DFT results

Ti3Mo2Zr3C8 (P3m1) was studied in SCAN, where its DOS within ~0.4 eV of EF equals 0.514 states/eV per atom.

GaB3P3Sb (Cm) was studied in r2SCAN (remark: without LO-TO splitting), where its highest Γ-point phonon frequency equals 728 cm^-1.

Within DD-RSH-CAM, trigonal AgCs3MoO8W (P3m1, #156) (in the Cs3NaMoWO8 lattice) is found to have a theoretical VBM–CBM gap of 7.95 eV.

Within PBEsol, rhombohedral CeRbS2 (R-3m, #166) is found to have a lowest zone-center optical phonon frequency (negative if imaginary) of 71.05 cm^-1.

Within PBEsol, hexagonal AgCs3Te (P63/m, #176) (-1.5% [0001] uniaxial strain) (remark: doubtful) is found to have a DOS within ~0.2 eV of EF of 0.372 states/eV per atom.

tetragonal Au4CuMg2 (I4/mmm, #139) was studied in r2SCAN+rVV10, where its theoretical VBM–CBM gap equals 0.00 eV.

orthorhombic AlC4HfNb2 (Pmmm, #47) was studied in PET-OMAD-S (machine-learned potential), where its lowest zone-center optical phonon frequency (negative if imaginary) equals 144.8 cm^-1.

Within r2SCAN, triclinic AgCuIn2Se2Te2 (P1, #1) (remark: without LO-TO splitting) is found to have a highest Γ-point phonon frequency of 199 cm^-1.

Within r2SCAN, orthorhombic CrIrNiPt (Pmmm, #47) is found to have an enthalpy of formation of -0.17 eV per atom.

Within r2SCAN, Ti4Zn3 (P6/mmm) (remark: doubtful) is found to have a basal-plane resistivity due to electron-phonon scattering at room temperature of 61.08 μΩ-cm, a phonon-induced electrical resistivity in the c direction at room temperature of 70.09 μΩ-cm, an electron-phonon coupling constant λ of 0.926 and an electronic mean free path ℓ at room temperature of 1.724 nm.

hexagonal AlB4Ti (P6/mmm, #191) (1/1 SL) was studied in rSCAN, where its DOS within ~0.4 eV of EF equals 0.228 states/eV per atom.

B2CSe (I-42d) was studied in M05, where its theoretical VBM–CBM gap equals 2.38 eV.

Within OFR2, Hf3MoN4 (I4/mmm) is found to have a theoretical VBM–CBM gap of 0.00 eV.

orthorhombic Mg5Pd3ScZn3 (Imm2, #44) was studied in WC, where its theoretical VBM–CBM gap equals 0.00 eV.

Within DSH, trigonal KS2Y (P-3m1, #164) is found to have a theoretical VBM–CBM gap of 4.20 eV. Experimentally, KS2Y (R-3m) has a band gap of 4.01 eV (doped, band edge in photoluminescence excitation).

Within MACE-MPA-0 (machine-learned potential), In3GaP3As (Cm) (remark: without LO-TO splitting) is found to have a highest Γ-point phonon frequency of 327 cm^-1.

Within PBEsol, LaInS3 (Pnma) is found to have a bulk modulus B0 of 70 GPa.

Within r2SCAN, triclinic Br3ClCsCu2Tl (P1, #1) ((001) biaxial strain, ε∥ = +2.4%, ε⊥ = 0) (remark: without LO-TO splitting) is found to have a highest Γ-point phonon frequency of 353 cm^-1.

Within r2SCAN+SOC, trigonal F6LiPtRb (P312, #149) is found to have an enthalpy of formation of -2.36 eV per atom.

Within HISS, tetragonal IrRhSnTi (I-4m2, #119) is found to have a V/N of 15.3 Å3/atom.

Within PET-MAD-S 1.6 (machine-learned potential), monoclinic AgAuC6CuNa3 (Cm, #8) is found to have a V/N of 17.7 Å3/atom.

monoclinic Fe2I6Pb (C2/m, #12) was studied in rVV10, where its net magnetization equals 0.89 μB/atom.

Within r2SCAN, orthorhombic LaPd4Zn (Cmmm, #65) ((100) in-plane biaxial strain of -3%) (remark: without LO-TO splitting) is found to have a highest Γ-point phonon frequency of 264 cm^-1.

orthorhombic GePdPtSi (Pmc21, #26) was studied in LDA, where its DOS within ~0.2 eV of EF equals 0.254 states/eV per atom.

Within PBEsol, Hf2Al (P63/mmc) is found to have an enthalpy of formation of -0.28 eV per atom.

SrGaAlS4 (P4/nbm) was studied in PBEsol, where its electron band mass equals 0.37 m0.

RbAg3Te2 (P-3m1) (-0.8% biaxial strain in the (0001) plane) was studied in r2SCAN, where its strain perpendicular to the (0001) plane equals 1.245 %.

Within SCAN+rVV10, rhombohedral Ba3Lu4O9 (R-3, #148) (remark: doubtful: it includes the strain energy of another functional's geometry) is found to have an enthalpy of formation of -3.59 eV per atom.

Within HSE06, tetragonal indium (I4/mmm, #139) (+2% [001] uniaxial strain, lateral dimensions fixed) is found to have a theoretical VBM–CBM gap of 0.00 eV. Experimentally, unstrained In (I4/mmm) has a band gap of 0 eV (a metal, no gap).

Within PBEsol+DMFT, ZrMnAu4 (C2/m) is found to have a largest persistent d-electron local moment in the paramagnet of 3.946 μ_B and a largest instantaneous d-shell magnetic moment of 4.026 μ_B.

Within r2SCAN, monoclinic ordered Cs0.5RbK0.5AuBi (Pm, #6) is found to have an enthalpy of formation of -0.53 eV per atom.

Within PBEsol, orthorhombic Al2InP2Sb (Imm2, #44) is found to have an aggregate shear-wave velocity VS of 2.932 km/s and a Debye characteristic temperature from elastic data of 335.1 K.